[PBEsol] ordered ZnAl0.5Ga0.5PO (space group Pc, #7): mean atomic volume = 15 A^3/atom
[PET-MAD-S 1.6 (machine-learned potential)] ordered PbS0.75Te0.25 (space group C2/m, #12): mean atomic volume = 29 A^3/atom
[r²SCAN] AgCuGa2STe3 (space group Cm, #8), +3% biaxial strain parallel to (001): mean atomic volume = 27 A^3/atom
[PET-OMat-S (machine-learned potential)] InMoNi6 (space group P4/mmm, #123): mean atomic volume = 12 A^3/atom
[vdW-DF-cx] MoZn6 (space group Fm-3m): mean atomic volume = 15 A^3/atom
[PET-OMat-S (machine-learned potential)] ordered GaP0.25As0.75 (space group Pmm2, #25): mean atomic volume = 23 A^3/atom
[r2SCAN+D3(BJ)-ATM] CsRb4ICl4 (space group Imm2): mean atomic volume = 40 A^3/atom
[PBEsol] AgCu (space group Fd-3m, #227): mean atomic volume = 14 A^3/atom
[optPBE-vdW] B2O6PbSn (space group R-3, #148), uniaxial strain ε = +2% along [0001]: mean atomic volume = 13 A^3/atom
[PET-MAD-S 1.6+D3(BJ) (machine-learned potential)] 3R-MoSe2 (space group R3m): mean atomic volume = 21 A^3/atom
[r2SCAN+SOC] Ba2LaS3 (space group P-3m1, #164): mean atomic volume = 30 A^3/atom
[optPBE-vdW] AlLaSi2 (space group P-3m1, #164): mean atomic volume = 22 A^3/atom [experiment: volume = 21.80 Å³/atom (diffraction)]